Calculated properties

According to DFT-PBEsol, the (010) surface of Ti5CrN6 (C2/m) (4.4 Å film) (remark: not the ground state) has a surface energy of 3.06 J/m².

According to DFT-HSE06, Cd2Hg3S2Te3 (R3m) has a computed band gap of 0.00 eV.

According to DFT-PBEsol, a (112̄0) slab of YScAu₂Ge₂ (P3m1, trigonal) (6.5 Å thick layer) has a density of states within about 0.2 eV of the Fermi level of 0.682 states/eV per atom.

At the DFT-HSE06 level, Zr substituting for Y (10-fold site) in Y2NiGe6 (Pm) (1 in 8) shows a substitution energy of 0.52 eV.

At the rMS-RPBEl level, a Hf atom occupying a Ti lattice site (Hf_Ti) (site 2 of 2) in Ti₃CrPt₁₂ (P4/mmm, tetragonal) (sublattice concentration 1/6) shows a density of states within about 0.4 eV of the Fermi level of 0.568 states/eV per atom, a spin polarisation near the Fermi level of 33.83 %, a net spin moment of the cell of 6.906 μB and a largest spin moment on one atom of 3.327 μB.

According to PBEsol+DMFT, RuPt₂ (I4/mmm, tetragonal) has a largest lasting moment of a d shell in the paramagnet of 0.287 μB, a largest instantaneous moment of a d shell of 1.617 μB and a mass enhancement of the quasiparticles of 1.161.

According to DFT (LDA), a nanosheet of ZnPSeS₂ has a computed widest gap near the Fermi level of 1.716 eV and a computed gap between filled and empty levels of 1.716 eV.

According to SG4, a (101) slab of BeCu₂I₄ (I4̄2m, tetragonal) (5.3 Å thick layer) (remark: doubtful: it includes the strain energy of another functional's geometry) has a surface energy of 0.08 J/m².

According to HISS, a (001) slab of Ti₆CO₂ (Pnnm, orthorhombic) (4.4 Å thick layer) has a work function of 3.29 eV.

At the DFT-PBEsol level, the (001) surface of IrCo (I41/amd) (5.6 Å film) shows a mean distance to the nearest neighbour of 2.539 Å, a distance between the film's outermost nuclei of 3.611 Å and a shortest distance between two atoms of 2.530 Å.

According to v2-sregTM, Mn₂Pt₂Ni₇ (C2/m, monoclinic) has a net moment of 1.15 μB per atom.

In experiments on K2UF6 (P-62m), the volume is 15.49 Å³/atom (diffraction). At the DFT-PBEsol level, K2UF6 (P-62m) shows a volume of 15.2 Å³ per atom.

According to DFT-r2SCAN, a Tl atom occupying a Hg lattice site (Tl_Hg) in Ag₂HgSnS₂Te₂ (C2, monoclinic) (sublattice concentration 1/4) (remark: doubtful) has a net spin moment of the cell of 0.110 μB and a largest spin moment on one atom of 0.018 μB.

At the DFT-HSE06 level, the (100) surface of SnSi2Ge3 (C2/m) (17.2 Å film, hydrogen-capped) shows an electron affinity of 3.62 eV.

According to OFR2, Sr₂CaPt₇Al₂ (C2/m, monoclinic) has a density of states within about 0.4 eV of the Fermi level of 0.402 states/eV per atom.

According to DFT (LDA), a Ta atom occupying a Nb lattice site (Ta_Nb) (12-fold site) in Nb₅As₄ (I4/m, tetragonal) (sublattice concentration 1/15) has a density of states within about 0.4 eV of the Fermi level of 0.447 states/eV per atom.

At the DFT-PBEsol level, a Cl atom occupying a S lattice site (Cl_S) (next to 3 Sn) in WSn₃S₄Se₄ (R3m, rhombohedral) (sublattice concentration 1/8) (remark: doubtful: the average over energy may be far from the value at the Fermi level itself, and can even change the other way) shows a density of states within about 0.4 eV of the Fermi level of 0.380 states/eV per atom.

At the DFT-PBEsol level, a (110) slab of Cs₂RbAsF₆ (Fm3̄m, cubic) (10.0 Å thick layer) shows an ionization potential of 5.03 eV.

At the PET-MAD-S 1.6 (machine-learned potential) level, a (112̄0) slab of BaCaZn₂Sn₂ (P3̄m1, trigonal) (9.3 Å thick layer) shows a surface energy of 0.75 J/m².

According to DFT (LDA), a neutral V vacancy (site 1 of 5) in V11Mo (Immm) (24-atom cell, Mo-rich) (remark: doubtful: it includes the strain energy of another functional's geometry) has a defect formation energy of 3.29 eV.

At the SG4 level, Rb₂K₂CdP₂ (R3̄m, rhombohedral) shows a hole mass (harmonic mean over directions) of 1.910 m_e.

According to DFT-HSE06, a (112̄0) slab of LiBeAs (P6₃mc, hexagonal) (7.7 Å thick layer) has a computed band gap of 1.51 eV.

According to DFT-r2SCAN, a neutral Hf vacancy in Ti5Hf2C2N5 (C2/m) (42-atom cell, from the pure elements) has a defect formation energy of 4.28 eV.

At the DFT-r2SCAN level, Cl substituting for S (2-fold site) in KAsS3 (P1) (1 in 18) shows a net spin moment of the cell of 1 μB and a largest spin moment on one atom of 0.315 μB.